Crystal, Space group, System, Functional, Remark, Result, measured
Mo2SiO7, P-1, -, r2SCAN+rVV10, -, total magnetic moment per atom 0.00 μ_B/atom, -
monoclinic LuYVMnC3, Cm, -, r²SCAN, -, theoretical density 7.09 g cm⁻³; formation energy ΔEcp relative to the most competing phases 35 meV per atom; E_coh per atom 6.06 eV/atom; DOS at EF 0.23 per eV per atom, -
rhombohedral HfN, R-3m, -, r²SCAN, -, cell volume per atom 11.6 Å³ per atom, HfN (Fm-3m): volume = 11.53 Å³/atom (diffraction)
MnCoB, Pnma, (102) surface, r²SCAN, -, surface energy 2.63 J/m², -
orthorhombic CoSnWO6, Pbcn, -, r2SCAN+U+rVV10, -, heat of formation -1.89 eV/atom, -
rutile-type FeO2, -, -, r2SCANh, -, heat of formation -1.40 eV/atom, -
tetragonal Cs2Ba2Te3, I4/mmm, -, G0W0 from HSE06, -, lowest direct HSE06+G0W0 bandgap 2.77 eV; difference between the lowest direct and fundamental band gaps (E_dir − Eg) from G₀W₀ on top of HSE06 0.00 eV, -
orthorhombic SrTaCu2As3, Cmce, -, r²SCAN, -, total magnetic moment per atom 0.00 μ_B/atom, -
(111)-oriented cubic CsBaAs surface, F-43m, -, r²SCAN, may be polar, surface energy 0.23 J/m², -
triclinic WMo2O7, P-1, -, r2SCAN+rVV10, -, cell volume per atom 11.3 Å³ per atom, -
NiSn2Te3, Cm, -, r2SCAN+rVV10, -, cell volume per atom 28.2 Å³ per atom, -
TaBO4, I41/amd, -, "r2SCAN, at 300 K with vibrations", -, vibrationally corrected r²SCAN volume at 300 K 8.92 Å³ per atom, volume = 8.82 Å³/atom (diffraction)
tetragonal Pb2TiO6, P42/mnm, -, HSE06 with spin-orbit coupling, -, difference between the direct and fundamental band gaps (HSE06+SOC) 0.00 eV; Eg(HSE06) − Eg(HSE06+SOC) -0.03 eV, -
Ca2La3Ge5, P21/c, -, r²SCAN, -, heat of formation -0.86 eV/atom, -
rhombohedral Li4Ti5Sb2Te5, R-3m, -, r²SCAN, -, cell volume per atom 22.9 Å³ per atom, -
trigonal CsCr2OsO6, P312, -, r2SCAN+U, -, bulk elastic modulus 58 GPa, -
monoclinic Ca3Ga3As4, P21/m, -, r²SCAN, -, total magnetic moment per atom 0.00 μ_B/atom, -
hexagonal TaCo2As3, P-6m2, spin-unpolarized, r2SCAN+rVV10, -, theoretical density 9.89 g cm⁻³; E_coh per atom 4.92 eV/atom; DOS at EF 0.638 per eV per atom, -
monoclinic V2O3, -, -, r2SCAN+U, -, theoretical density 4.91 g cm⁻³; formation energy ΔEcp relative to the most competing phases -47 meV per atom, V2O3 (R-3c): density = 4.87 g/cm³ (293 K)
WOI2, Pm, -, r2SCAN+rVV10, -, heat of formation -0.88 eV/atom, -
tetragonal Ca2LuY2Co5C5, P42/mmc, -, r²SCAN, -, site magnetic moment (max.) 1.52 μB; magnetisation μ0M 0.00 T; unsigned degree of spin polarisation at EF 0.00 %; FM stabilisation energy against the most favourable competing order -62.3 meV per magnetic atom, -
monoclinic FeSc2TaS6, C2/m, -, r2SCAN+rVV10, -, heat of formation -1.54 eV/atom, -
monoclinic Ag5H2F12, P21/c, -, r²SCAN, -, heat of formation -1.38 eV/atom, -
tetragonal V3Cr5Ag2, P4mm, -, r²SCAN, -, cell volume per atom 14.2 Å³ per atom, -